Al2 La1 Mg1 Zn2 [No. 164]
functional: DFT (r2SCAN)
ρ: 4.718 g/cm³
mean nearest-neighbour distance: 2.743 angstrom
cell length a: 4.417 angstrom
unit cell dimension c: 7.247 angstrom
avg. NN distance at the La site (14 neighbors): 3.353 angstrom

Hf3 Sc2 Zn1 [No. 123]
functional: DFT (r2SCAN)
ρ: 8.940 g/cm³
mean nearest-neighbour distance: 3.023 angstrom
cell length a: 3.157 angstrom
unit cell dimension c: 12.88 angstrom
avg. NN distance at the Hf site (12 neighbors): 3.119 angstrom

Fe3 Ge2 Mo3 [No. 155]
functional: DFT (r2SCAN)
ρ: 8.989 g/cm³
mean nearest-neighbour distance: 2.457 angstrom
cell length a: 6.808 angstrom
unit cell dimension c: 8.293 angstrom
average distance d_avg from Fe to the 14 nearest atoms: 2.793 angstrom
average distance d_avg from Mo to the 14 nearest atoms: 2.794 angstrom

MgCdHf2O6 [Amm2]
functional: DFT (r2SCAN)
ρ: 8.382 g/cm³
mean nearest-neighbour distance: 2.097 angstrom
cell length a: 7.620 angstrom
b lattice parameter: 3.089 angstrom
unit cell dimension c: 9.927 angstrom
average distance d_avg from Cd to the 8 nearest atoms: 2.476 angstrom

Ta2 Ti1 W4 [No. 166]
functional: DFT (r2SCAN)
ρ: 16.52 g/cm³
mean nearest-neighbour distance: 2.733 angstrom
cell length a: 4.554 angstrom
unit cell dimension c: 19.22 angstrom
avg. NN distance at the Ti site (8 neighbors): 2.776 angstrom

Au1 Pt1 W1 [No. 129]
functional: DFT (PBEsol)
ρ: 20.09 g/cm³
mean nearest-neighbour distance: 2.724 angstrom
cell length a: 2.779 angstrom
unit cell dimension c: 12.33 angstrom
avg. NN distance at the Au site (12 neighbors): 2.876 angstrom

Ba1 O2 [No. 225]
functional: DFT (PBEsol)
ρ: 5.041 g/cm³
mean nearest-neighbour distance: 2.626 angstrom
cell length a: 6.065 angstrom
min. NN distance for Ba: 2.626 angstrom
measured: Ba1 O2 (tetragonal, I4/mmm): density = 5.43 g/cm³

B2 Cu2 S1 Se2 Te1 [No. 5]
functional: DFT (r2SCAN)
ρ: 5.611 g/cm³
mean nearest-neighbour distance: 2.106 angstrom
cell length a: 10.93 angstrom
b lattice parameter: 5.307 angstrom
unit cell dimension c: 5.344 angstrom
β (conventional cell): 117.0 °

C1 N3 Nb1 Ti3 [No. 25]
functional: DFT (r2SCAN)
ρ: 6.044 g/cm³
mean nearest-neighbour distance: 2.127 angstrom
cell length a: 3.040 angstrom
b lattice parameter: 4.293 angstrom
unit cell dimension c: 6.116 angstrom
avg. NN distance at the Nb site (6 neighbors): 2.176 angstrom

Br2 Cl3 I1 Pb3 [No. 146]
functional: r2SCAN+rVV10
ρ: 5.482 g/cm³
mean nearest-neighbour distance: 2.955 angstrom
cell length a: 7.618 angstrom
unit cell dimension c: 18.35 angstrom
average distance d_avg from I to the 3 nearest atoms: 3.215 angstrom
average distance d_avg from Br to the 3 nearest atoms: 3.045 angstrom

Ag1 Cs1 Po1 [No. 129]
functional: DFT (r2SCAN)
ρ: 6.456 g/cm³
mean nearest-neighbour distance: 3.299 angstrom
cell length a: 5.205 angstrom
unit cell dimension c: 8.542 angstrom
avg. NN distance at the Cs site (9 neighbors): 3.888 angstrom

Al3 Pt4 W1 [No. 123]
functional: DFT (r2SCAN)
ρ: 14.90 g/cm³
mean nearest-neighbour distance: 2.678 angstrom
cell length a: 2.804 angstrom
unit cell dimension c: 14.81 angstrom
avg. NN distance at the Pt site (12 neighbors): 2.744 angstrom

Ti3RePt2 [P4/mmm]
functional: DFT (r2SCAN)
ρ: 12.93 g/cm³
mean nearest-neighbour distance: 2.692 angstrom
cell length a: 3.219 angstrom
unit cell dimension c: 8.919 angstrom
avg. NN distance at the Pt site (14 neighbors): 2.903 angstrom

Mg2 Mo1 Se8 W1 [No. 5]
functional: r2SCAN+rVV10
ρ: 5.385 g/cm³
mean nearest-neighbour distance: 2.444 angstrom
cell length a: 7.423 angstrom
b lattice parameter: 15.61 angstrom
unit cell dimension c: 6.227 angstrom
β (conventional cell): 124.8 °

Ag2 Ba1 Ga1 S4 [No. 121]
functional: DFT (r2SCAN)
ρ: 4.976 g/cm³
mean nearest-neighbour distance: 2.470 angstrom
cell length a: 6.824 angstrom
unit cell dimension c: 7.897 angstrom
avg. NN distance at the Ba site (8 neighbors): 3.234 angstrom

Lu4N2Te2Se [C2/m]
functional: DFT (r2SCAN)
ρ: 8.390 g/cm³
mean nearest-neighbour distance: 2.390 angstrom
cell length a: 13.62 angstrom
b lattice parameter: 3.947 angstrom
unit cell dimension c: 10.36 angstrom
β (conventional cell): 131.0 °

F5 Ga1 Li2 [No. 123]
functional: DFT (r2SCAN)
ρ: 2.748 g/cm³
mean nearest-neighbour distance: 2.055 angstrom
cell length a: 5.404 angstrom
unit cell dimension c: 3.696 angstrom
avg. NN distance at the Li site (10 neighbors): 2.667 angstrom

Ba1 In1 P1 [No. 156]
functional: DFT (r2SCAN)
ρ: 4.979 g/cm³
mean nearest-neighbour distance: 2.905 angstrom
cell length a: 4.338 angstrom
unit cell dimension c: 5.794 angstrom
avg. NN distance at the Ba site (3 neighbors): 3.156 angstrom

Hf3 S1 Se5 [No. 156]
functional: r2SCAN+D3(BJ)
ρ: 7.172 g/cm³
mean nearest-neighbour distance: 2.640 angstrom
cell length a: 3.733 angstrom
unit cell dimension c: 18.46 angstrom
avg. NN distance at the Hf site (6 neighbors): 2.647 angstrom

Cu4 S3 Se5 Si2 Zn2 [No. 1]
functional: hybrid DFT (HSE06)
ρ: 4.768 g/cm³
mean nearest-neighbour distance: 2.255 angstrom
cell length a: 6.329 angstrom
b lattice parameter: 6.728 angstrom
unit cell dimension c: 7.624 angstrom
average distance d_avg from S to the 4 nearest atoms: 2.285 angstrom

Cu1 Rh1 Si1 Zn1 [No. 216]
functional: DFT (r2SCAN)
ρ: 8.468 g/cm³
mean nearest-neighbour distance: 2.549 angstrom
cell length a: 5.886 angstrom
avg. NN distance at the Zn site (8 neighbors): 2.549 angstrom

As2 Nb3 Si1 Zr3 [No. 189]
functional: DFT (r2SCAN)
ρ: 7.421 g/cm³
mean nearest-neighbour distance: 2.700 angstrom
cell length a: 7.167 angstrom
unit cell dimension c: 3.674 angstrom
avg. NN distance at the Nb site (12 neighbors): 2.958 angstrom

Ca3 In1 Pd4 [No. 229]
functional: DFT (r2SCAN)
ρ: 6.840 g/cm³
mean nearest-neighbour distance: 2.964 angstrom
cell length a: 6.846 angstrom
average distance d_avg from Ca to the 8 nearest atoms: 2.964 angstrom
average distance d_avg from In to the 8 nearest atoms: 2.964 angstrom

Ti2CCl2 MXene
functional: rVV10
ρ: 3.765 g/cm³
mean nearest-neighbour distance: 2.312 angstrom
cell length a: 3.247 angstrom
unit cell dimension c: 8.630 angstrom
avg. NN distance at the Ti site (6 neighbors): 2.348 angstrom
measured: a = 3.228, c = 8.697 Å (powder XRD)

Al1 Ni1 Zn1 Zr1 [No. 164]
functional: DFT (r2SCAN)
ρ: 6.470 g/cm³
mean nearest-neighbour distance: 2.546 angstrom
cell length a: 4.216 angstrom
unit cell dimension c: 8.080 angstrom
avg. NN distance at the Zn site (11 neighbors): 2.757 angstrom

Rh3 Zn5 [No. 65]
functional: DFT (r2SCAN)
ρ: 9.827 g/cm³
mean nearest-neighbour distance: 2.551 angstrom
cell length a: 6.624 angstrom
b lattice parameter: 7.951 angstrom
unit cell dimension c: 4.079 angstrom
mean first-shell distance at the Rh site: 2.732 angstrom

Cu1 Sn1 Sr1 [No. 194]
functional: DFT (r2SCAN)
ρ: 5.483 g/cm³
mean nearest-neighbour distance: 2.875 angstrom
cell length a: 4.428 angstrom
unit cell dimension c: 9.625 angstrom
avg. NN distance at the Sn site (3 neighbors): 2.557 angstrom

Cd1 Cs1 Na1 O2 [No. 12]
functional: hybrid DFT (HSE06)
ρ: 5.214 g/cm³
mean nearest-neighbour distance: 2.401 angstrom
cell length a: 12.56 angstrom
b lattice parameter: 3.845 angstrom
unit cell dimension c: 9.306 angstrom
β (conventional cell): 121.7 °

CaCu5 [F-43m]
functional: DFT (r2SCAN)
ρ: 6.937 g/cm³
mean nearest-neighbour distance: 2.601 angstrom
cell length a: 6.997 angstrom
avg. NN distance at the Ca site (16 neighbors): 2.935 angstrom

Au1 Fe4 Zr1 [No. 216], biaxial ε_∥ = -1%, (001) plane
functional: DFT (r2SCAN)
ρ: 10.12 g/cm³
mean nearest-neighbour distance: 2.573 angstrom
minimum first-shell distance around Au: 2.869 angstrom
first-shell Au bond distance (max.): 3.010 angstrom
lattice strain Δd/d_0 of the (001) planes: 0.961 %

SrPdCuGe2 [I-4m2]
functional: DFT (r2SCAN)
ρ: 6.965 g/cm³
mean nearest-neighbour distance: 2.670 angstrom
cell length a: 4.344 angstrom
unit cell dimension c: 10.18 angstrom
avg. NN distance at the Pd site (4 neighbors): 2.503 angstrom

Cd2 Cu5 O7 [No. 160]
functional: DFT (r2SCAN)
ρ: 6.271 g/cm³
mean nearest-neighbour distance: 1.979 angstrom
cell length a: 3.259 angstrom
unit cell dimension c: 56.54 angstrom
avg. NN distance at the Cu site (4 neighbors): 1.953 angstrom